Computed values

CsMg4P3 [P4/mmm]
functional: MACE-MPA-0 (machine-learned potential)
Voigt–Reuss–Hill shear modulus: 21.26 GPa
isotropic Young's modulus in the Voigt–Reuss–Hill (VRH) scheme: 50.54 GPa
elastic stiffness coefficient c11: 79.40 GPa
elastic stiffness coefficient c12: 14.65 GPa
elastic stiffness coefficient c13: 9.67 GPa
elastic stiffness coefficient c33: 35.47 GPa

Sc2Zr2FeRuCo2 [I4mm]
functional: PET-OMat-S (machine-learned potential)
Voigt–Reuss–Hill shear modulus: 61.01 GPa
isotropic Young's modulus in the Voigt–Reuss–Hill (VRH) scheme: 158.7 GPa
maximum phonon frequency at Γ (simulation cell): 298.9 1/cm
ΔE_mix vs. P4mm ScZrRuCo and P4mm ScZrFeCo: 6.186 meV per atom
Poisson's ratio (Voigt–Reuss–Hill average): 0.300
aggregate compressional wave velocity VP: 5.508 km/s

titanium monosulfide [Cmcm]
functional: BEEF-vdW
mean atomic volume: 15 A^3/atom
measured: TiS (R-3m): volume = 14.86 Å³/atom (diffraction)

MoPd [Pmma]
functional: r²SCAN
ΔHf: 0.0 eV atom⁻¹